First-principles data

We ran GFN1-xTB (tight binding) on boron nitride (P-6m2, No. 187) and found that its elastic constant C33 is 9.92 GPa and its elastic constant C44 is 0.39 GPa.
When CaMg2Bi2 (P-3m1) (on the lattice of CaMg2Sb2) is calculated with DFT-PBE, the elastic constant C33 is 71.11 GPa, the elastic constant C44 is 28.29 GPa, the Poisson's ratio (Hill average) is 0.264, the longitudinal speed of sound in a polycrystal is 3.675 km/s, the transverse speed of sound in a polycrystal is 2.081 km/s and the elastic Debye temperature is 224.5 K.
When chalcopyrite LISe (I-42d, No. 122) is calculated with DFT-PBEsol, the elastic constant C33 is 48.73 GPa, the elastic constant C44 is 17.81 GPa, the Poisson's ratio (Hill average) is 0.324, the longitudinal speed of sound in a polycrystal is 3.298 km/s, the transverse speed of sound in a polycrystal is 1.683 km/s and the elastic Debye temperature is 189.0 K. Experimentally, LiInSe2 (Pna21) has a Debye temperature of 265 K (calorimetric, adiabatic microcalorimetry from 2 K).
When Pb2HfTiO6 (lead hafnium titanium oxide) (P4mm, No. 99) is calculated with DFT-PBEsol (remark: doubtful), the elastic constant C33 is 132.3 GPa.
We ran DFT (LDA) on SbScSe2Te (R3m, No. 160) and found that its elastic constant C33 is 70.19 GPa, its elastic constant C44 is 27.15 GPa and its Poisson's ratio (Hill average) is 0.243.
We ran DFT (r2SCAN) on In2GaAlAs4 (indium gallium aluminum arsenide) (P-4m2, No. 115) and found that its elastic constant C33 is 100.2 GPa, its elastic constant C44 is 46.96 GPa, its Poisson's ratio (Hill average) is 0.267, its Vickers hardness (empirical estimate) is 5.518 GPa, its longitudinal speed of sound in a polycrystal is 4.750 km/s and its transverse speed of sound in a polycrystal is 2.678 km/s.
When Ga2NP (P-4m2, No. 115) is calculated with DFT-PBE, the elastic constant C33 is 150.3 GPa, the elastic constant C44 is 80.80 GPa, the Poisson's ratio (Hill average) is 0.251, the Vickers hardness (empirical estimate) is 9.836 GPa, the longitudinal speed of sound in a polycrystal is 6.373 km/s and the transverse speed of sound in a polycrystal is 3.673 km/s.
We ran DFT (LDA) on GaAlAsSb (P3m1) and found that its elastic constant C33 is 135.3 GPa, its elastic constant C44 is 28.11 GPa and its hole mass (harmonic mean over directions) is 0.139 m_e.
When Cd2SeTe (P3m1) is calculated with DFT-PBEsol, the elastic constant C33 is 75.39 GPa, the elastic constant C44 is 11.77 GPa, the Poisson's ratio (Hill average) is 0.360, the longitudinal speed of sound in a polycrystal is 3.336 km/s, the transverse speed of sound in a polycrystal is 1.559 km/s and the elastic Debye temperature is 166.2 K.
We ran optB88-vdW on SSeZr (P-3m1, No. 164) and found that its elastic constant C33 is 38.70 GPa and its elastic constant C44 is 9.35 GPa.
We ran DFT-PBEsol on AlAsBN (R3m, No. 160) and found that its elastic constant C33 is 349.3 GPa and its elastic constant C44 is 70.64 GPa.
We ran DFT-PBE on C4Si3Ta (P3m1, No. 156) and found that its elastic constant C33 is 476.6 GPa and its elastic constant C44 is 70.60 GPa.
We ran rev-vdW-DF2 on 1T-zirconium(IV) selenide (P-3m1, No. 164) and found that its elastic constant C33 is 40.84 GPa and its elastic constant C44 is 12.79 GPa.
When elemental magnesium (R-3m, No. 166) is calculated with DFT (LDA), the elastic constant C33 is 77.20 GPa, the elastic constant C44 is 21.20 GPa, the Poisson's ratio (Hill average) is 0.273, the longitudinal speed of sound in a polycrystal is 6.230 km/s, the transverse speed of sound in a polycrystal is 3.483 km/s and the elastic Debye temperature is 414.7 K. Experiment gives Mg (P63/mmc) a longitudinal speed of sound of 5.77 km/s (ultrasonic), a transverse speed of sound of 3.05 km/s (polycrystal, 295 K) and a Debye temperature of 400 K (calorimetric, low-temperature limit). Experiment gives Mg (hcp, P63/mmc) a Poisson's ratio of 0.29 (polycrystal).
We ran DFT-PBEsol on Ba3Ge2 (barium germanide) (P4_32_12, No. 96) and found that its elastic constant C33 is 61.17 GPa, its elastic constant C44 is 21.58 GPa, its Poisson's ratio (Hill average) is 0.278, its longitudinal speed of sound in a polycrystal is 3.126 km/s, its transverse speed of sound in a polycrystal is 1.732 km/s and its elastic Debye temperature is 178.7 K.
When GeMg2O6Zr (R3, No. 146) is calculated with DFT-PBE, the elastic constant C33 is 199.8 GPa, the elastic constant C44 is 65.15 GPa, the Poisson's ratio (Hill average) is 0.271, the longitudinal speed of sound in a polycrystal is 7.172 km/s, the transverse speed of sound in a polycrystal is 4.023 km/s and the elastic Debye temperature is 596.9 K.
We ran DFT (LDA) on Ga2AlAs3 (gallium aluminum arsenide) (I-4m2, No. 119) and found that its elastic constant C33 is 112.9 GPa, its elastic constant C44 is 55.10 GPa, its Poisson's ratio (Hill average) is 0.253, its Vickers hardness (empirical estimate) is 6.529 GPa, its longitudinal speed of sound in a polycrystal is 5.218 km/s and its transverse speed of sound in a polycrystal is 3.000 km/s.
When CSeTiZn (R3m, No. 160) is calculated with DFT-PBE, the elastic constant C33 is 93.39 GPa, the elastic constant C44 is 13.71 GPa and the hole mass (harmonic mean over directions) is 0.893 m_e.
When In2AlBi3 intermetallic (P3m1, No. 156) (with the lattice vectors of In2AlSb3) is calculated with DFT (r2SCAN), the elastic constant C33 is 94.76 GPa, the elastic constant C44 is 16.79 GPa, the Poisson's ratio (Hill average) is 0.349, the longitudinal speed of sound in a polycrystal is 3.362 km/s, the transverse speed of sound in a polycrystal is 1.620 km/s and the elastic Debye temperature is 168.6 K.
We ran GFN1-xTB (tight binding) on FeB3N4 (P-6m2) and found that its elastic constant C33 is 18.66 GPa and its elastic constant C44 is 0.87 GPa.
When C3Ge4Sn (P3m1, No. 156) is calculated with GFN1-xTB (tight binding), the elastic constant C33 is 241.6 GPa and the elastic constant C44 is 32.44 GPa.
When AsHMg2 (P4/mmm, No. 123) is calculated with DFT (r2SCAN), the elastic constant C33 is 177.8 GPa, the elastic constant C44 is 27.40 GPa, the Poisson's ratio (Hill average) is 0.215, the longitudinal speed of sound in a polycrystal is 6.240 km/s, the transverse speed of sound in a polycrystal is 3.759 km/s and the elastic Debye temperature is 490.0 K.
When InAlO3 (indium aluminum oxide) (R3c, No. 161) is calculated with DFT-PBE, the elastic constant C33 is 239.5 GPa, the elastic constant C44 is 84.00 GPa, the Poisson's ratio (Hill average) is 0.263, the longitudinal speed of sound in a polycrystal is 7.005 km/s, the transverse speed of sound in a polycrystal is 3.974 km/s and the elastic Debye temperature is 599.8 K.
We ran DFT-PBEsol on CdPtSeTe (P4/mmm, No. 123) and found that its elastic constant C33 is 186.4 GPa, its elastic constant C44 is 15.05 GPa, its Poisson's ratio (Hill average) is 0.349, its longitudinal speed of sound in a polycrystal is 3.792 km/s, its transverse speed of sound in a polycrystal is 1.827 km/s and its elastic Debye temperature is 219.7 K.